B2 ScCu by GGA-PBE => volume per atom 17.4 Å^3/atom [observed: volume = 17.26 Å³/atom (diffraction)]
HfZrTi2O8 in Cm, -1% uniaxial strain along [010] by r²SCAN => volume per atom 13.2 Å^3/atom
PtCoSi2 in P2_1, +0.75% biaxial strain in the (010) plane by GGA-PBE => volume per atom 12.9 Å^3/atom
NiCo4Si10 in Immm by GFN1-xTB (tight binding) => volume per atom 13.8 Å^3/atom
P-gold(I) bromide, -3% uniaxial strain along [100] by vdW-DF-cx => volume per atom 27.5 Å^3/atom [observed: unstrained AuBr (P42/ncm): volume = 28.02 Å³/atom (diffraction)]
Ga3InSe2S2 in P3m1, +2.4% biaxial strain in the (10-10) plane by PBE+D3(BJ) => volume per atom 25.1 Å^3/atom
SrCdF2I2 in R-3m by PBE+D3 => volume per atom 27.3 Å^3/atom
MoHfN2 in P-6m2 by r²SCAN => volume per atom 12.6 Å^3/atom
Sn2GeSeTe2 in P-3m1 by PET-OMAD-S (machine-learned potential) => volume per atom 27.6 Å^3/atom
orthorhombic SrSnO3 in Pnma, +1% uniaxial strain along [010] by rigid-ion Morse (force field) => volume per atom 13.4 Å^3/atom [observed: unstrained SrSnO3 (Pnma): volume = 13.13 Å³/atom (diffraction)]
Y2ZnO4 in R3m, -3% biaxial strain in the (11-20) plane by PET-OMat-S (machine-learned potential) => volume per atom 14.3 Å^3/atom
L21 AlCo2Cr, +0.5% biaxial strain in the (111) plane by MACE-MPA-0 (machine-learned potential) => volume per atom 11.7 Å^3/atom
Al4Ga4N7As in Pm, -0.8% uniaxial strain along [100] by GGA-PBE => volume per atom 12.4 Å^3/atom
ZrFe2SrO6 in P4/mmm, at 12 GPa by GGA-PBEsol => volume per atom 9.7 Å^3/atom
InB2N2Sb in P3m1, at 1.5 GPa by r2SCAN+rVV10 => volume per atom 11.9 Å^3/atom
ZrTiCo4Si4 in C2/m by PET-OMat-S (machine-learned potential) => volume per atom 13.2 Å^3/atom